Calculated properties

revTPSS run on CrTa₇ (R3̄m) finished: density of states within about 0.2 eV of the Fermi level = 1.228 states/eV per atom
DFT (PBEsol) run on Co₅MgTi₄ (P4/mmm) (remark: doubtful) finished: density of states within about 0.2 eV of the Fermi level = 1.036 states/eV per atom, largest spin moment on one atom = 0.002 μB, spin polarisation near the Fermi level = 21.94 %
DFT (PBEsol) run on Co₃Cu₄Ta₃ (P3m1) finished: density of states within about 0.2 eV of the Fermi level = 0.939 states/eV per atom, spin polarisation near the Fermi level = -39.76 %, largest spin moment on one atom = 1.692 μB
DFT (r2SCAN) run on CoNbTaTi (F4̄3m) finished: density of states within about 0.2 eV of the Fermi level = 1.024 states/eV per atom, shear modulus (Hill average) = 63.82 GPa, Young's modulus (Hill average) = 171.5 GPa, elastic constant C11 = 308.6 GPa, elastic constant C12 = 119.5 GPa, elastic constant C44 = 48.83 GPa
DFT (PBEsol) run on TaTiNb5Pd (Immm) finished: density of states within about 0.2 eV of the Fermi level = 1.254 states/eV per atom
DFT (PBEsol) run on HgSeSn₄Te₄ (I4mm) finished: density of states within about 0.2 eV of the Fermi level = 0.293 states/eV per atom
OFR2 run on Al₅Ir (P4/mmm) finished: density of states within about 0.2 eV of the Fermi level = 0.317 states/eV per atom
optB88-vdW run on VReFe4 (F-43m) (remark: doubtful) finished: density of states within about 0.2 eV of the Fermi level = 1.607 states/eV per atom, spin polarisation near the Fermi level = -1.75 %, largest spin moment on one atom = 1.574 μB
WC run on MnCoSi (I4mm) finished: density of states within about 0.2 eV of the Fermi level = 0.625 states/eV per atom, mean Fermi velocity = 2.867 10⁵ m/s, spin polarisation near the Fermi level = 60.59 %, largest spin moment on one atom = 1.802 μB [lab value: MnCoSi (Pnma): ordered moment = 2.6 μB (for Mn, 4.2 K, neutron diffraction)]
DFT (LDA) run on Cu₆Hf₃Ti (Amm2), constrained to the Hf₃TiPt₆ lattice finished: density of states within about 0.2 eV of the Fermi level = 0.929 states/eV per atom, spin polarisation near the Fermi level = 0.30 %, largest spin moment on one atom = 0.217 μB
hybrid DFT (HSE06) run on BIn₄Sb₅ (R3̄m) finished: density of states within about 0.2 eV of the Fermi level = 0.471 states/eV per atom
hybrid DFT (HSE06) run on Mg₃Rh₂ (P3̄m1) finished: density of states within about 0.2 eV of the Fermi level = 0.245 states/eV per atom
HSE03 run on NTi₆Y₂ (P3̄m1) (remark: doubtful: the average over energy may be far from the value at the Fermi level itself, and can even change the other way) finished: density of states within about 0.2 eV of the Fermi level = 0.758 states/eV per atom
r2SCAN+SOC run on Sr2Au2Bi (Immm) finished: density of states within about 0.2 eV of the Fermi level = 0.410 states/eV per atom
DFT (LDA) run on Pt₃S₂Se₂Te₂ (P3m1), +1.5% uniaxial deformation along [112̄0] finished: density of states within about 0.2 eV of the Fermi level = 0.277 states/eV per atom
r2SCAN+D3(BJ) run on Se₆Ti₂Zr (C2/m), +1% (001) biaxial strain finished: density of states within about 0.2 eV of the Fermi level = 0.108 states/eV per atom, energy relative to the unstrained cell = 0.775 meV/atom, mean in-plane stress, positive in tension = 0.643 GPa
vdW-DF3-opt1 run on LaCuGe (P-6m2) finished: density of states within about 0.2 eV of the Fermi level = 0.631 states/eV per atom, mean Fermi velocity = 2.724 10⁵ m/s
DFT (r2SCAN) run on Al₂C₃Ti₅ MAX phase, +2% uniaxial deformation along [112̄0] finished: density of states within about 0.2 eV of the Fermi level = 0.318 states/eV per atom, energy relative to the unstrained cell = 5.163 meV/atom, uniaxial stress, positive in tension = 6.222 GPa
HSE06+D3(BJ) run on Se₂SnTe₂Zr (C2/m) finished: density of states within about 0.2 eV of the Fermi level = 0.294 states/eV per atom
SG4 run on InScTe₂ (P3̄m1) finished: density of states within about 0.2 eV of the Fermi level = 0.182 states/eV per atom, mean Fermi velocity = 5.775 10⁵ m/s
DFT (PBEsol) run on Ta2PtAl3 (R-3m) finished: density of states within about 0.2 eV of the Fermi level = 0.415 states/eV per atom
DFT (r2SCAN) run on Co₅Mn₂ (R3̄m) finished: density of states within about 0.2 eV of the Fermi level = 0.772 states/eV per atom, spin polarisation near the Fermi level = -39.95 %, largest spin moment on one atom = 3.295 μB
vdW-DF2 run on VMn2Si (P4/mmm) finished: density of states within about 0.2 eV of the Fermi level = 0.786 states/eV per atom, mean Fermi velocity = 2.263 10⁵ m/s, spin polarisation near the Fermi level = -68.81 %, largest spin moment on one atom = 0.607 μB, magnetocrystalline anisotropy (positive for an easy axis) = 0.004 meV/atom, magnetocrystalline anisotropy per volume (positive for an easy axis) = 0.060 MJ/m³
vdW-DF3-opt1 run on AlRh₄Sc₂Tl (P4/mmm) finished: density of states within about 0.2 eV of the Fermi level = 0.228 states/eV per atom
DFT (PBEsol) run on AsSc₂Te (R3̄m), +3% uniaxial deformation along [112̄0] finished: density of states within about 0.2 eV of the Fermi level = 0.478 states/eV per atom, mean Fermi velocity = 4.601 10⁵ m/s, energy relative to the unstrained cell = 6.453 meV/atom, uniaxial stress, positive in tension = 3.081 GPa
DFT (LDA) run on Cu₆Ni (C2/m) finished: density of states within about 0.2 eV of the Fermi level = 0.426 states/eV per atom
r2SCAN+SOC run on La₂O₂Sn (I4/mmm) finished: density of states within about 0.2 eV of the Fermi level = 0.335 states/eV per atom
hybrid DFT (HSE06) run on ψ-Au₃In₂, (101̄0) in-plane biaxial strain of +1.6%, no out-of-plane cell relaxation finished: density of states within about 0.2 eV of the Fermi level = 0.233 states/eV per atom, energy relative to the unstrained cell = 6.185 meV/atom, mean in-plane stress, positive in tension = 2.664 GPa
optPBE-vdW run on Pd₇Ti (Fm3̄m), at p = 3 GPa finished: density of states within about 0.2 eV of the Fermi level = 1.102 states/eV per atom, shear modulus (Hill average) = 63.60 GPa, Young's modulus (Hill average) = 171.1 GPa, elastic constant C11 = 230.0 GPa, elastic constant C12 = 160.4 GPa, elastic constant C44 = 95.15 GPa
vdW-DF2 run on CoIrPd₂Sc₄ (R3̄m) finished: density of states within about 0.2 eV of the Fermi level = 0.576 states/eV per atom
MS-B86bl run on PbScSe₃ (Cmc2₁) finished: density of states within about 0.2 eV of the Fermi level = 0.353 states/eV per atom
DFT (r2SCAN) run on Cu₄Ni₃Ru (Cmm2), shear strain of +3.38% between the [010] and [100] directions finished: density of states within about 0.2 eV of the Fermi level = 0.922 states/eV per atom, spin polarisation near the Fermi level = -49.11 %, largest spin moment on one atom = 1.038 μB